Crystal & Space group & System & Functional & Result & observed \\
\hline
KLaTeSe & R3m & - & r²SCAN+rVV10 & cell volume per atom 35.0 Å3/atom & - \\
Co2TaTe2 & Pnma & - & r²SCAN+rVV10 & energy barrier for interlayer sliding 0.95 meV Å⁻²; interlayer slip barrier (harder-to-shear interface if there are two) 0.95 meV Å⁻² & - \\
Ga12O17S & Cm & - & r²SCAN & crystallographic density Dx 5.81 g/cm³; energy above the lowest-energy combination of other phases 40 meV atom⁻¹; energy of cohesion 4.82 eV per atom & - \\
Tl2CdO2 & R-3m & - & r²SCAN & crystallographic density Dx 9.05 g/cm³; energy above the lowest-energy combination of other phases 18 meV atom⁻¹; energy of cohesion 3.07 eV per atom & - \\
Zn3V2O8 & P2_1/c & - & G0W0@r²SCAN & smallest direct quasiparticle gap from G0W0 on top of r2SCAN 5.34 eV; lowest direct bandgap relative to the fundamental bandgap (one-shot GW from r2SCAN) 0.04 eV & Zn3V2O8 (Cmce): band gap 2.96 eV (powder, UV-vis absorption edge with integrating sphere) \\
Cs3CoFeWN4 & P-1 & - & r²SCAN & B0 31 GPa & - \\
CuMnO2 & C2/m & - & r²SCAN & magnetic moment per atom 0.00 μB/atom & - \\
RaCuO2 & P4/mmm & - & r²SCAN+U & highest magnetic moment on any atom 0.51 Bohr magnetons; magnetic polarization J 0.00 T; energy gain of the FM state over the most stable alternative spin configuration -94 meV per magnetic atom & - \\
Y2CrO6 & P2_1/m & - & r²SCAN & B0 75 GPa & - \\
SnSi2O5 & Pnna & N on O's site & the study of a defect (r²SCAN, against HSE06's band edges) & defect formation energy at mid-gap under the most favorable growth conditions 1.36 eV & - \\
YPd5Tl & Cmmm & - & r²SCAN & cell volume per atom 17.3 Å3/atom & - \\
alpha-SnWO4 & - & - & r²SCAN & cell volume per atom 13.8 Å3/atom & volume 13.65 Å³/atom (diffraction) \\
LiZnSiPN4 & I-4 & - & r²SCAN & electronic contribution to the dielectric constant from r2SCAN 4.40 & - \\
CdSnO3 & Pnma & - & r²SCAN & theoretical Eg 1.62 eV & optical gap 3.0 eV (at an unstated temperature) \\
NaZr2N3 & I4/mmm & - & r²SCAN & energy above the lowest-energy combination of other phases 88 meV atom⁻¹ & - \\
SrRuSi(001) slab & P4/nmm & - & r²SCAN & γ_surf 0.28 J m⁻² & - \\
K3Sc8S12 & P2/m & - & r²SCAN & heat of formation -2.09 eV per atom & - \\
MgTiN2 & R-3m & - & GGA-PBEsol & cell volume per atom 9.7 Å3/atom & - \\
half-Heusler NbIrGe & - & - & r²SCAN & crystallographic density Dx 11.07 g/cm³; energy above the lowest-energy combination of other phases -200 meV atom⁻¹; energy of cohesion 6.54 eV per atom & - \\
LaPd6Sn & Fm-3m & - & r²SCAN & heat of formation -0.64 eV per atom & - \\
wadeite-type K2HfSi3O9 & - & - & GGA-PBEsol & rigidity modulus 39 GPa; modulus of elasticity 98 GPa & - \\
Cs2InCrF6 & Fm-3m & - & r²SCAN & crystallographic density Dx 4.80 g/cm³; energy above the lowest-energy combination of other phases 24 meV atom⁻¹; energy of cohesion 4.13 eV per atom & - \\
Ba10CuB5N12 & C2/m & - & r²SCAN+rVV10 & heat of formation -1.11 eV per atom & - \\
zinc blende BP(110) slab & F-43m & slab: large & the study of adsorption in HSE06+D4 (starting from r²SCAN's structures) & ΔE_ads of H (HSE06-D4) -0.32 eV & - \\